First-principles data

## orthorhombic Ta₃N₅ in Cmcm, orthorhombic, compare: mixture
LDA results
band gap calculated within the local density approximation: 1.10 eV

## PtCu in Pm-3m, compare: structure
LDA results
band gap calculated within the local density approximation: 0.00 eV

## Ge2SiO6 in C2, compare: mixture
LDA results
band gap calculated within the local density approximation: 4.10 eV

## WAl12 in Im-3, compare: mixture
LDA results
band gap calculated within the local density approximation: 0.00 eV

## monoclinic WMo₇N₁₂ in Cm, monoclinic, compare: mixture
LDA results
band gap calculated within the local density approximation: 0.00 eV

## orthorhombic TiGeSb in Pnma, orthorhombic, compare: structure
LDA results
band gap calculated within the local density approximation: 0.00 eV

## Na3POS3 in R3m, compare: structure
LDA results
band gap calculated within the local density approximation: 2.32 eV

## spinel MgRh₂O₄ in Fd3̄m, cubic, compare: mixture
LDA results
band gap calculated within the local density approximation: 1.07 eV

## B82 Ni₂In, compare: mixture
LDA results
band gap calculated within the local density approximation: 0.00 eV

## cubic MgO₂ in Pa3̄, cubic, compare: mixture
LDA results
band gap calculated within the local density approximation: 4.10 eV
lab value: MgO2 (Pa-3): optical gap = 4.41 eV (nanostructure, UV-Vis absorption)